Q: What does r2SCAN, from the optical spectrum give for Li4PdPt (P6/mmm)?
A: The plasma energy of the free electrons is 5.61 eV.

Task: estimate the r2SCAN+rVV10, from the optical spectrum result for Li2PdCl5 (C2/m).
Answer: plasma energy of the free electrons 2.68 eV

Q: What does r2SCAN, from the optical spectrum give for Mg2AgGe (Fm-3m)?
A: The plasma energy of the free electrons is 7.48 eV.

Task: estimate the r2SCAN, from the optical spectrum result for CaB2 (P6/mmm).
Answer: plasma energy of the free electrons 4.60 eV

Task: estimate the PBEsol, from the optical spectrum result for SrCd4Al (Cmmm) (wavelength: 532, thickness: 10).
Answer: plasma energy of the free electrons 5.48 eV

Q: What does r2SCAN+rVV10, from the optical spectrum give for La4GeBr5 (C2/m) (wavelength: 633, thickness: 10)?
A: The plasma energy of the free electrons is 2.13 eV.

Q: What does r2SCAN+rVV10, from the optical spectrum give for BaZnSb2 (I4/mmm)?
A: The plasma energy of the free electrons is 3.45 eV.

Task: estimate the PBEsol, from the optical spectrum result for SrCd2In (P4/mmm) (wavelength: 532, thickness: 10).
Answer: plasma energy of the free electrons 6.51 eV

Q: What does r2SCAN, from the optical spectrum give for BaSn3 (Pm-3m)?
A: The plasma energy of the free electrons is 4.42 eV.

Q: What does r2SCAN, from the optical spectrum give for BaTl2Pb2 (I4/mmm)?
A: The plasma energy of the free electrons is 3.58 eV.

Task: estimate the PBEsol, from the optical spectrum result for Y2RhHg (Fm-3m) (wavelength: 633, thickness: 10).
Answer: plasma energy of the free electrons 5.54 eV

Q: What does r2SCAN, from the optical spectrum give for NiAuSb2 (P-3m1)?
A: The plasma energy of the free electrons is 5.97 eV.

Q: What does r2SCAN+rVV10, from the optical spectrum give for BaIn2Te (Cmcm)?
A: The plasma energy of the free electrons is 4.54 eV.

Task: estimate the r2SCAN+rVV10, from the optical spectrum result for Pt2Zn2SnSb (P-4m2).
Answer: plasma energy of the free electrons 6.75 eV

Task: estimate the r2SCAN, from the optical spectrum result for Mg2AuGa3 (R-3m).
Answer: plasma energy of the free electrons 8.34 eV

Task: estimate the r2SCAN+rVV10, from the optical spectrum result for C15 LuRh2 (Fd-3m).
Answer: plasma energy of the free electrons 3.85 eV

Task: estimate the PBEsol, from the optical spectrum result for ScTiB2Cl2 (P3m1) (wavelength: 633, thickness: 10).
Answer: plasma energy of the free electrons 2.91 eV

Task: estimate the r2SCAN+rVV10, from the optical spectrum result for NaZr2Te6 (Pmm2).
Answer: plasma energy of the free electrons 4.10 eV

Task: estimate the r2SCAN, from the optical spectrum result for Li2ZnAl (F-43m).
Answer: plasma energy of the free electrons 7.22 eV

Task: estimate the r2SCAN+rVV10, from the optical spectrum result for ZrRu2Zn (Fm-3m).
Answer: plasma energy of the free electrons 4.72 eV

Task: estimate the r2SCAN, from the optical spectrum result for Zr5CdP4 (P-3m1).
Answer: plasma energy of the free electrons 2.24 eV

In experiments on ZrB12 (Fm-3m), the plasma energy is 5.5 eV (25 K, fit to reflectivity and ellipsometry).
Task: estimate the r2SCAN, from the optical spectrum result for ZrB12 (Fm-3m) (wavelength: 633, thickness: 10).
Answer: plasma energy of the free electrons 6.63 eV

Task: estimate the r2SCAN, from the optical spectrum result for CaZnPb (P63mc).
Answer: plasma energy of the free electrons 1.62 eV

Task: estimate the r2SCAN, from the optical spectrum result for RbBa3Bi4O12 (R-3c).
Answer: plasma energy of the free electrons 3.69 eV

Task: estimate the r2SCAN+rVV10, from the optical spectrum result for BiTaSe2 (P-6m2).
Answer: plasma energy of the free electrons 5.03 eV

Task: estimate the r2SCAN+rVV10, from the optical spectrum result for Rh3InPb2 (P-6m2) (wavelength: 633, thickness: 10).
Answer: plasma energy of the free electrons 4.49 eV

Q: What does PBE, from the optical spectrum give for CsCl-type ZrCu (wavelength: 633, thickness: 10)?
A: The plasma energy of the free electrons is 4.91 eV.

Q: What does r2SCAN+rVV10, from the optical spectrum give for CaInTe2 (I41/amd)?
A: The plasma energy of the free electrons is 3.88 eV.

Task: estimate the r2SCAN, from the optical spectrum result for TiOBr (Pmmn).
Answer: plasma energy of the free electrons 2.97 eV

Task: estimate the r2SCAN, from the optical spectrum result for BaAu3Ga (P4/nmm).
Answer: plasma energy of the free electrons 3.74 eV

Task: estimate the PBE, from the optical spectrum result for Na4TlSe (Cmcm) (wavelength: 633, thickness: 10).
Answer: plasma energy of the free electrons 2.74 eV

Q: What does r2SCAN, from the optical spectrum give for NaPdSb (F-43m)?
A: The plasma energy of the free electrons is 6.30 eV.